Simulation summary

## cubic Ni3BaAs3 in Pm-3n, No. 223
DFT (PBE) results
ρ_calc: 6.34 g cm⁻³
energy above the convex hull of competing phases: 64 meV per atom
cohesion energy: 4.08 eV atom⁻¹
DOS at the Fermi level: 0.75 per eV per atom

## orthorhombic Cu2SrO3 in Cmmm, No. 65
r²SCAN linear response, mean field results
Néel temperature in the mean-field approximation (linear response): 476 K

## orthorhombic Be2Ti5B4 in Immm, No. 71
DFT (r2SCAN) results
E_form: -0.43 eV atom⁻¹

## Rb5I4Br in P-6m2
hybrid DFT (HSE06) results
calculated direct gap Eg^dir: 4.79 eV

## spinel mercury chromium sulfide
DFT (r2SCAN) results
calculated E_gap: 0.42 eV
experimental value: optical gap 1.4 eV (optical absorption edge)

## CuO in P4/mbm
DFT (r2SCAN) results
remark: the magnetic order is undecided
max. atomic moment: 0.62 μ_B
spontaneous magnetization: 0.28 T
unsigned degree of spin polarisation at EF: 29 %
energy by which FM order is favored over the best competing order: -38.8 meV per magnetic atom
experimental value: CuO (phase not stated): ordered moment 0.68 μB (for Cu, very low temperature)

## monoclinic V2CaO4 in P2_1/c, No. 14
r²SCAN+U results
calculated direct gap Eg^dir: 1.42 eV
experimental value: V2CaO4 (calcium ferrite type, Pnma): optical gap 0.07 eV (polycrystal, optical conductivity)

## PdBrCl in P21/m
r²SCAN+rVV10 results
calculated E_gap: 0.69 eV